InGaScAlO6 [R3]
functional: PBE
volume per atom: 11 A^3/atom

MoWNb [Fmm2, no. 42]
functional: MACE-MPA-0 (machine-learned potential)
volume per atom: 17 A^3/atom

D0a AlCu₃
functional: PET-OMAD-S (machine-learned potential)
volume per atom: 12 A^3/atom

BaGeF₆ [R-3m, no. 166]
functional: PET-OMat-S (machine-learned potential)
volume per atom: 15 A^3/atom
experiment: volume 13.63 Å³/atom (diffraction)

GaAlO3 [R3c]
functional: PBEsol
volume per atom: 9 A^3/atom

InSe [I4/mcm, no. 140]
functional: PET-OMat-S (machine-learned potential)
volume per atom: 29 A^3/atom

Al2SbAs [P-4m2]
functional: PET-MAD-S 1.6 (machine-learned potential)
volume per atom: 26 A^3/atom

CdFeNa₂As₂ [P-4m2, no. 115]
functional: PBEsol
volume per atom: 21 A^3/atom

LaB6 [Pm-3m]
functional: PET-OMAD-S (machine-learned potential)
volume per atom: 10 A^3/atom
experiment: volume 10.26 Å³/atom (diffraction)

IrRu [R-3m, no. 166]
functional: PBEsol
volume per atom: 14 A^3/atom

SnO [Pmn2₁, no. 31]
functional: PBE+D3(BJ)
volume per atom: 19 A^3/atom
experiment: SnO (P4/nmm): volume 18.13 Å³/atom (296 K, diffraction)

PtZrGe₂ [Pmn2₁, no. 31]
functional: PET-OMat-S (machine-learned potential)
volume per atom: 18 A^3/atom